First-principles data

InLa2Zn3Al4 (space group P-4m2) by LDA => average DOS within approximately ±0.2 eV of the Fermi level 0.253 states/eV per atom
trigonal BaSi2, uniaxial [11-20] strain of -1.6% by rMS-RPBEl => average volume per atom 25.5 Å3/atom; vs experimental value: unstrained BaSi2 (P-3m1): volume = 25.20 Å³/atom (diffraction)
SrCdO2 (space group R-3m) by LDA (remark: doubtful) => hole eff. mass (directional harmonic avg.) 0.945 m_0
LaNiZnGa2 (space group I-4m2) by r2SCAN => ρ_calc 7.220 g/cc, ⟨d_NN⟩ 2.636 Å, lattice parameter along the a axis 4.287 Å, lattice parameter c 10.07 Å, ⟨d⟩ from the Ni site to its 4 NNs 2.471 Å
FeNi4 (space group Immm) by LDA => average DOS within approximately ±0.2 eV of the Fermi level 1.266 states/eV per atom, spin polarisation near the Fermi level -70.53 %, largest atomic spin magnetic moment 2.568 Bohr magnetons
PdPtH6 (space group R-3), -1.6% isotropic strain within the (10-10) plane by r2SCAN (remark: without LO-TO splitting) => highest phonon wavenumber at q = 0 (without LO–TO splitting) 2069 cm^-1
Hf2ZrS2Se4 (space group C2/m), under biaxial strain of -3% in the (001) plane, other dimensions fixed by PET-OMat-S+D3(BJ) (machine-learned potential) => lowest optical-branch frequency at the BZ center (negative for an imaginary mode) 61.79 cm^-1
K2PdO3 (space group C2/m) by HSE06 => mean bond length at the O site for 2-fold coordination 2.075 Å
Mg2Zn3O5 (space group I4/mmm) by PBEsol (remark: doubtful: two programs disagree under PBEsol) => κ_l,avg (300 K) 12.67 W/(m K), lattice contribution to the thermal conductivity normal to the c axis at 300 K 13.64 W/(m K), isotopically pure lattice thermal conductivity κ_pure at 300 K, averaged over x, y and z 12.86 W/(m K)
Ag2ScBO4 (space group I-4) by SevenNet-0 (machine-learned potential) => G_Hill 16.53 GPa, E_Hill 47.50 GPa, C11 157.4 GPa, C12 109.0 GPa, C13 112.6 GPa, C33 147.5 GPa
RbK2H2F (space group I4/mmm), +1.5% isotropic strain within the (001) plane by MS1 => strain-induced change in total energy 1.067 meV per atom, average of the two in-plane principal stresses (tension taken as positive) 0.598 GPa
Cs2CaCd2Se4 (space group C2/m), -2% isotropic strain within the (010) plane by DD-r2SCANH => computed E_gap 3.13 eV
As4Se3 (space group R-3m), under 6 GPa pressure by vdW-DF3-opt1 => computed E_gap 0.00 eV
Mg3BN3 (space group P4/mmm) by r2SCAN => computed minimum direct band gap 0.874 eV
ScNi2Ge2 (space group I4/mmm) by PBEsol => average DOS within approximately ±0.2 eV of the Fermi level 0.765 states/eV per atom, G_Hill 43.12 GPa, E_Hill 117.0 GPa, C11 180.2 GPa, C12 84.94 GPa, C13 127.8 GPa
AgRhPdZn (space group F-43m) by PBEsol => average volume per atom 14.5 Å3/atom